DFT results

Mg2PtSi [P6_3/mmc, No. 194] | DFT-r2SCAN | theoretical density: 6.70 g/cc | decomposition energy ΔE_d (compound minus competing phases): -12 meV atom⁻¹ | cohesive energy: 4.11 eV/atom | Fermi-level density of states: 0.20 per eV per atom
rock salt BaS | r2SCAN+rVV10 | V/N: 32.6 Å^3/atom [expt.: volume 32.58 Å³/atom (diffraction)]
AlF3 [Pm-3m] | the RPA on formation and cohesion (on r2SCAN's orbitals) | RPA cohesive energy: 5.19 eV/atom | RPA-calculated E_form: -3.84 eV/atom [expt.: AlF3 (R-3c): cohesive energy 510 kcal/mol (298 K), formation enthalpy -1504 kJ/mol, or -3.897 eV/atom (298 K)]
Ba2AgInO4 [P4/mmm, No. 123] | DFT-r2SCAN | total magnetic moment per atom: 0.00 μB per atom
SrAs2O6 [P-31m, No. 162] | AFQMC on cohesion (with the RPA's size correction) | atomisation energy per atom calculated with AFQMC: 4.70 eV/atom | relative correlation contribution to the cohesive energy: 50 %
NbNiSi [Pnma] | PBEsol+DMFT at 600 K with a fixed double counting, paramagnetic | PM-state E_gap (DMFT): 0.0 eV | m*/m_DFT from DMFT: 1.18 | Sommerfeld coefficient γ per formula unit from DMFT: 5.3 mJ/(mol K²) | max. local √⟨m_z²⟩ (DMFT): 1.72 μ_B | largest screened local moment along one axis from paramagnetic DMFT: 0.10 μ_B
beta-NiC2O4, transition: Néel | HSE06 fit to orders, Monte Carlo | Néel temperature T_N from a fit to HSE06 energies of magnetic orderings: 43 K
CdAlSbS [R3m, No. 160] | r2SCAN+rVV10 | theoretical density: 4.51 g/cc | decomposition energy ΔE_d (compound minus competing phases): 36 meV atom⁻¹ | cohesive energy: 3.29 eV/atom
Ba3Ni2O6 [I4/mmm, No. 139] | DFT-r2SCAN | theoretical density: 6.32 g/cc | decomposition energy ΔE_d (compound minus competing phases): 94 meV atom⁻¹ | cohesive energy: 5.00 eV/atom | Fermi-level density of states: 0.35 per eV per atom
Bi2NiO6 [P-31m, No. 162] | r2SCAN+U | V/N: 12.6 Å^3/atom
CuAlSeS [I2_12_12_1, No. 24] | the RPA on formation and cohesion (on r2SCAN's orbitals) | RPA-calculated E_form: -0.94 eV/atom | RPA cohesive energy: 3.83 eV/atom
Mn2GaGe [I4mm, No. 107] | PBEsol+DMFT at 600 K with a fixed double counting, paramagnetic | PM-state E_gap (DMFT): 0.0 eV | max. local √⟨m_z²⟩ (DMFT): 3.26 μ_B | largest screened local moment along one axis from paramagnetic DMFT: 2.90 μ_B
Sn2O3 [R-3], scheme: MBD-FI, parts: layers | HSE06+MBD-FI (on r2SCAN+rVV10's structures) | exfoliation energy E_exf from HSE06 with the MBD-FI dispersion correction: 13.4 meV/Å^2
Ge2Te3 [C2/m, No. 12] | r2SCAN+rVV10 | theoretical density: 4.97 g/cc | decomposition energy ΔE_d (compound minus competing phases): 54 meV atom⁻¹ | cohesive energy: 3.13 eV/atom
uzonite (As4S5) | diffusion Monte Carlo on cohesion (with LDA's fixed nodes, against r2SCAN+rVV10) | DMC correction to the cohesive energy: -0.16 eV/atom
V3Mo2B6 [Cmmm, No. 65] | DFT-r2SCAN | incompressibility: 306 GPa